Calculated properties

Task: estimate the r2SCAN+D3(BJ)-ATM result for S (I4/mmm).
Answer: DOS near E$_F$ (about ±0.2 eV) 0.316 states/eV per atom and ⟨v$_F$⟩ 9.128 10⁵ m/s

Q: What does r2SCAN+SOC give for FeAl (Pm-3m) (-2% uniaxial strain along [110])?
A: The theoretical energy band gap is 0.00 eV.
Experimentally, unstrained FeAl (Pm-3m) has a band gap of 0 eV (metallic, no gap).

Task: estimate the HSE06 hybrid DFT result for In$_4$AlP$_4$As (R3m) ((11$\bar{2}$0) biaxial strain, ε = +1%).
Answer: relative change in the (11$\bar{2}$0) interplanar spacing -0.637 %

Q: What does PBEsol+DMFT give for Mn$_6$BGe$_2$ (P$\bar{6}$2m) (under uniaxial strain of +1.5% in the [11$\bar{2}$0] direction)?
A: The max. long-lived d moment (PM state) is 2.920 μ_B and the highest instantaneous on-site magnetic moment of the d electrons is 3.232 μ_B.

Task: estimate the DFT-LDA result for NbVS$_4$ (C2/m).
Answer: magnetic moment per atom 0.17 Bohr magnetons per atom

Task: estimate the DFT (PBEsol) result for SrPbSn2O6 (I-42m).
Answer: effective mass of electrons 0.43 m_0

Q: What does DFT (PBEsol) give for PdPt$_3$In$_4$ (Im$\bar{3}$m)?
A: The DOS near E$_F$ (about ±0.2 eV) is 0.348 states/eV per atom.

Task: estimate the DFT (PBEsol) result for Al$_4$N$_2$AsP (P3m1) (under 10 GPa).
Answer: DOS near E$_F$ (about ±0.2 eV) 0.213 states/eV per atom